Computed values

zinc-blende ZnS (F-43m, cubic) by GGA-PBE => bulk modulus B0 68 GPa [expt.: bulk modulus = 77.1 GPa]
Ta3HfC4 (Pm-3m, cubic) by PET-MAD-S 1.6 (machine-learned potential) => bulk modulus B0 252 GPa
WGe2Ru (Fm-3m, cubic) by PET-OMAD-S (machine-learned potential) => bulk modulus B0 218 GPa
ordered Sc0.5Al0.5N (R-3m, rhombohedral) by LDA => bulk modulus B0 248 GPa
cubic antiperovskite Ca3NBi by GGA-PBEsol => bulk modulus B0 59 GPa
RuWN (P4/nmm) by GGA-PBEsol => bulk modulus B0 360 GPa
rock-salt niobium carbide (Fm-3m, cubic) by PET-MAD-S 1.6 (machine-learned potential) => bulk modulus B0 213 GPa [expt.: bulk modulus = 311 GPa (NaCl type)]
pyrite-type RhSe2 (Pa-3) by PET-OMAD-S (machine-learned potential) => bulk modulus B0 125 GPa
ordered InP0.5Sb0.5 (P-4m2, tetragonal) by PBE+D3 => bulk modulus B0 49 GPa
FeSi-type cobalt monosilicide by GGA-PBEsol => bulk modulus B0 242 GPa [expt.: bulk modulus = 207 GPa]
FeSeS (Pmn21) by PET-OMAD-S (machine-learned potential) => bulk modulus B0 145 GPa
ordered Na1.25Li0.75Te (P-43m, cubic) by LDA => bulk modulus B0 25 GPa